Calculated properties

In2GaAl4P7 (Cm), neutral Al vacancy (site 4 of 4), 28-atom cell, from the pure elements; LDA (remark: doubtful: it includes the strain energy of another functional's geometry); E_f 5.11 eV
ordered HfS1.5Se0.5 (Pm), free-standing 2D crystal, 4 ML; LDA; electron affinity χ 5.45 eV
In2Ag3La(10-10) slab (P63/mmc), 8.3-Å-thick slab; r²SCAN; mean nearest-neighbour distance 2.888 angstrom; vertical distance between the film's topmost and bottommost nuclei 7.051 angstrom; shortest interatomic distance d_min 2.826 angstrom
CaPtGe (Imm2), (100) surface, 8.6 Å film; SCAN+rVV10 (remark: doubtful: it includes the strain energy of another functional's geometry); surface formation energy 1.37 J/m2
Zr4InC2S (P-6m2); PBEsol; lowest zone-center optical phonon frequency (negative if imaginary) 75.18 cm⁻¹
ordered ScP0.5As0.5 (P63/mmc), neutral Sc vacancy defect, vs. pure elements, 32 atoms/cell; BEEF-vdW (remark: doubtful: it includes the strain energy of another functional's geometry); E_f 5.31 eV
wurtzite-stannite CdCu2SiS4; HSE06; unit-cell parameter a 7.645 angstrom; cell parameter along the b axis 6.501 angstrom; unit cell dimension c 6.266 angstrom; ρ_calc 4.221 g/cm^3; mean nearest-neighbour distance 2.232 angstrom; average distance from S to its 4 nearest neighbors 2.340 angstrom; vs experiment: a = 7.6, b = 6.48, c = 6.25 Å (diffraction, on the paper's own axes), density 4.27 g/cm³ (orthorhombic, X-ray density)
CdFrP (P4/nmm); BEEF-vdW; ΔE_f -0.29 eV/atom
Mg5Sb(100) slab (Cmmm), 4.4-Å-thick slab; HSE06; work function Φ 3.92 eV
Pt2Co5 (C2/m); PBEsol (remark: without LO-TO splitting); ω_max(Γ) 245 cm⁻¹
La4SbS3 (Pmmm); PBEsol; average volume per atom 26.8 Å³ per atom
InGa5P2As4 (Cm); TPSSh; calculated largest spacing between adjacent energy levels near the Fermi level 1.340 eV; calculated E_LUMO − E_HOMO 1.340 eV
ZnCu2CaBa2O6 (P4/mmm); PBEsol; elastic constant C33 121.6 GPa; elastic constant C44 14.46 GPa; Poisson's ratio (Hill) 0.330; longitudinal sound speed in the polycrystalline material 4.924 km s⁻¹; polycrystalline transverse sound velocity 2.483 km s⁻¹; Debye temperature Θ_D from the average sound velocity 335.2 K
Rh6HfSb (P4/mmm), neutral interstitial C, vs. pure elements, 32 atoms/cell; PET-OMat-S (machine-learned potential); E_f -0.33 eV
Pd3NbMg2(110) slab (P4/mmm), 6.2-Å-thick slab; r²SCAN; work function Φ 4.08 eV
NbAgRb2S4, (010)-oriented slab, thickness: approx. 14 Å; HSE06; ionisation energy 5.42 eV
TaZr3Se8, neutral Se vacancy defect (site 1 of 4) in a sheet, calculated in a cell of 36 atoms; r²SCAN; work function Φ 5.08 eV
Cs4RuO4 (I4/m), (100) surface, 4.3 Å film; HSE06 (remark: not the ground state); surface formation energy 0.28 J/m2
Al6ZnAg3(10-10) slab (P-3m1), 5.1-Å-thick slab; r²SCAN; work function Φ 4.36 eV
Ga2RhSc3(110) slab (P4/mmm), 4.6-Å-thick slab; optB88-vdW; work function Φ 3.52 eV
Ti3TaSi2Ge2 (Pmm2), neutral Si vacancy defect (site 2 of 2), calculated in a cell of 32 atoms; vdW-DF2; N(E) within ~0.4 eV of E_F 0.666 states/eV per atom
Hg3Se2Te (Pmm2), neutral Se vacancy defect (site 1 of 3), vs. pure elements, 24 atoms/cell; HSE06 (remark: doubtful: it includes the strain energy of another functional's geometry); E_f 1.85 eV
Pd9WLi2 (P4/mmm); MACE-MPA-0 (machine-learned potential); average volume per atom 15.0 Å³ per atom
Zr3TiIn3Se8 (R-3m), neutral Ne interstitial, 30-atom cell, from the pure elements; PET-MAD-S 1.6 (machine-learned potential); E_f 0.07 eV